- AgAl$_{3}$InRu$_{2}$ (space group Amm2, #38), +1.2% biaxial strain in the (001) plane: DFT-r2SCAN a-axis length 4.692 Å, lattice parameter b 4.685 Å, c-axis length 19.89 Å, ρ 7.683 g/cc, average nearest-neighbor distance ⟨d$_{NN}$⟩ 2.635 Å, minimum distance from Ag to its nearest neighbors 2.699 Å
- BeCu$_{4}$S$_{5}$ (space group R3m, #160), +1% biaxial strain in the (11-20) plane: DFT-r2SCAN a-axis length 3.594 Å, c-axis length 45.60 Å, ρ 4.180 g/cc, average nearest-neighbor distance ⟨d$_{NN}$⟩ 2.202 Å, minimum distance from S to its nearest neighbors 2.131 Å, maximum distance from S to its first-shell neighbors 2.302 Å
- FeLa$_{3}$O$_{6}$ (space group Cmc2$_{1}$, #36), no spin: DFT-PBEsol a-axis length 9.269 Å, lattice parameter b 11.62 Å, c-axis length 5.657 Å, ρ 6.201 g/cc, average nearest-neighbor distance ⟨d$_{NN}$⟩ 2.081 Å
- BeGe$_{2}$N$_{4}$Zn (space group I-4, #82): DFT-HSE06 a-axis length 6.151 Å, lattice parameter b 8.637 Å, c-axis length 4.350 Å, ρ 5.603 g/cc, average nearest-neighbor distance ⟨d$_{NN}$⟩ 1.843 Å
- M'-gadolinium orthotantalate: DFT-PBEsol a-axis length 5.149 Å, lattice parameter b 5.474 Å, c-axis length 5.331 Å, ρ 8.956 g/cc, average nearest-neighbor distance ⟨d$_{NN}$⟩ 1.981 Å, β (conventional cell) 96.95 degrees; vs expt.: a = 5.17 Å (on the paper's own axes)
- AsCaRh (space group P2$_{1}$3, #198), at 6 GPa: DFT-r2SCAN a-axis length 6.241 Å, ρ 5.953 g/cc, average nearest-neighbor distance ⟨d$_{NN}$⟩ 2.539 Å, minimum distance from Ca to its nearest neighbors 3.011 Å, maximum distance from Ca to its first-shell neighbors 3.828 Å, change in cell volume -5.803 %
- Bi$_{2}$SbZr$_{3}$ (space group Cmcm, #63): DFT-r2SCAN a-axis length 3.849 Å, lattice parameter b 10.72 Å, c-axis length 14.43 Å, ρ 9.077 g/cc, average nearest-neighbor distance ⟨d$_{NN}$⟩ 2.930 Å
- CoGeNiSi (space group Pm, #6): DFT-r2SCAN a-axis length 5.163 Å, lattice parameter b 3.285 Å, c-axis length 5.837 Å, ρ 7.326 g/cc, average nearest-neighbor distance ⟨d$_{NN}$⟩ 2.283 Å, β (conventional cell) 90.13 degrees
- AsAu$_{5}$Ba$_{2}$Sb$_{2}$ (space group P-4m2, #115): DFT-r2SCAN a-axis length 5.155 Å, c-axis length 9.853 Å, ρ 10.01 g/cc, average nearest-neighbor distance ⟨d$_{NN}$⟩ 2.897 Å
- WC-type zirconium monotelluride, -1.5% uniaxial strain along [1-100]: DFT-r2SCAN a-axis length 3.769 Å, c-axis length 3.884 Å, ρ 7.533 g/cc, average nearest-neighbor distance ⟨d$_{NN}$⟩ 2.918 Å, minimum distance from Te to its nearest neighbors 2.918 Å, maximum distance from Te to its first-shell neighbors 2.927 Å; vs expt.: unstrained ZrTe (P-6m2): a = 3.763, c = 3.862 Å (diffraction)
- MgHg5S3Te3 (space group P3m1): DFT-r2SCAN a-axis length 4.410 Å, c-axis length 21.63 Å, ρ 6.866 g/cc, average nearest-neighbor distance ⟨d$_{NN}$⟩ 2.614 Å
- CsAuF$_{6}$ (cesium hexafluoroaurate(V)) (space group R-3, #148): DFT-HSE06 a-axis length 8.103 Å, c-axis length 8.195 Å, ρ 4.745 g/cc, average nearest-neighbor distance ⟨d$_{NN}$⟩ 2.060 Å; vs expt.: a = 7.81 Å (powder XRD)
- HfCl$_{4}$ (hafnium(IV) chloride) (space group P2/c, #13), +1% biaxial strain in the (001) plane: rev-vdW-DF2 a-axis length 6.350 Å, lattice parameter b 7.426 Å, c-axis length 6.165 Å, ρ 3.877 g/cc, average nearest-neighbor distance ⟨d$_{NN}$⟩ 2.381 Å, minimum distance from Cl to its nearest neighbors 2.313 Å; vs expt.: HfCl4 (P2/c): a = 6.327, b = 7.377, c = 6.2 Å (diffraction, on the paper's own axes); unstrained HfCl4 (P2/c): density 3.9 g/cm³
- BiCa$_{2}$S$_{5}$Tl (space group Cmc2$_{1}$, #36), at 6 GPa: DFT-r2SCAN a-axis length 3.886 Å, lattice parameter b 16.85 Å, c-axis length 11.94 Å, ρ 5.553 g/cc, average nearest-neighbor distance ⟨d$_{NN}$⟩ 2.630 Å, average nearest-neighbor distance at the 5-coordinate Tl site 2.619 Å
- CdHgSe$_{5}$Zn$_{3}$ (space group Imm2, #44), +2% biaxial strain in the (001) plane: DFT-r2SCAN a-axis length 4.205 Å, lattice parameter b 4.206 Å, c-axis length 28.85 Å, ρ 5.883 g/cc, average nearest-neighbor distance ⟨d$_{NN}$⟩ 2.517 Å, minimum distance from Cd to its nearest neighbors 2.648 Å
- cubic AlPt$_{3}$, +2% biaxial strain in the (111) plane: DFT-r2SCAN a-axis length 3.922 Å, ρ 16.86 g/cc, average nearest-neighbor distance ⟨d$_{NN}$⟩ 2.740 Å, minimum distance from Pt to its nearest neighbors 2.740 Å, maximum distance from Pt to its first-shell neighbors 2.806 Å, strain along the (111) plane normal -1.637 %; vs expt.: unstrained AlPt3 (Cu3Au type, Pm-3m): a = 3.876 Å; unstrained AlPt3 (phase not stated): density 17.453 g/cm³ (X-ray)